* In7P2As2Sb3 (R3m): PBEsol+D3 V/N 29.8 A^3/atom
* BaMgPt₂O₆ (Amm2): r2SCAN meta-GGA V/N 12.3 A^3/atom
* IrCu₈ (I4/mmm): r2SCAN meta-GGA V/N 11.8 A^3/atom
* ZrAuAl (F4̄3m): OFR2 V/N 20.4 A^3/atom
* Be₂PbZnTe₄ (P3m1): SevenNet-0 (machine-learned potential) V/N 29.0 A^3/atom
* MgCu₂GeSe₄ (I4̄2m), -3% uniaxial strain along [001]: r2SCAN meta-GGA V/N 22.4 A^3/atom
* calcite calcium carbonate, +1.5% biaxial strain in the (10-10) plane: DFT-LDA V/N 11.8 A^3/atom [experimental value: unstrained CaCO3 (R-3c): volume 12.24 Å³/atom (diffraction)]
* K₂SCl₄IBr (I4): PET-OMAD-S (machine-learned potential) V/N 28.0 A^3/atom
* fcc platinum, +3% uniaxial strain along [001]: DFT-LDA V/N 14.8 A^3/atom [experimental value: unstrained Pt (Fm-3m): volume 15.08 Å³/atom (diffraction)]
* In₂S₂Se (I4₁md): DFT-LDA V/N 29.0 A^3/atom
* CsGaAsH (P3m1): MS1 V/N 25.2 A^3/atom
* Mg₂PbS₃ (P3̄m1): HSE06 hybrid DFT V/N 20.4 A^3/atom